Computed values

| Crystal | Space group | Method | Heat of formation [eV/atom] | lab value |
|---|---|---|---|---|
| LiFePt2 | P4/mmm | r²SCAN | -0.50 | - |
| MnTiSi | Pnma | r²SCAN | -0.65 | - |
| FeCeSi | I41md | r²SCAN | -0.36 | - |
| LiClO4 | P-43m | HSE06 | -0.45 | LiClO4 (Pnma): formation enthalpy = -381 kJ/mol (298.15 K, evaluated thermochemical table) |
| V2MgO5 | Cmcm | r²SCAN | -2.73 | - |
| CaCoC | P42/mmc | r²SCAN | 0.08 | - |
| HfNiRhSi | P63mc | PBE | -0.81 | - |
| Li4B3N3Se2 | R32 | r²SCAN | -1.36 | - |
| RuBiSrO6 | P-31m | r²SCAN | -1.55 | - |
| NbBO6Te | P21 | HSE06 | -2.06 | - |
| CsAs4O6F | C2/m | r²SCAN+rVV10 | -1.56 | - |
| ordered GaSe0.5S0.5 | R3m | r²SCAN+D4 | -0.72 | - |
| PtSrP | P-6m2 | r²SCAN | -1.25 | - |
| Y2O2CN2 | P-3m1 | PBE | -2.17 | - |
| SrNiBN | P4/nmm | PBE | -0.73 | - |
| CrSBr | Pmmn | r²SCAN | -1.08 | - |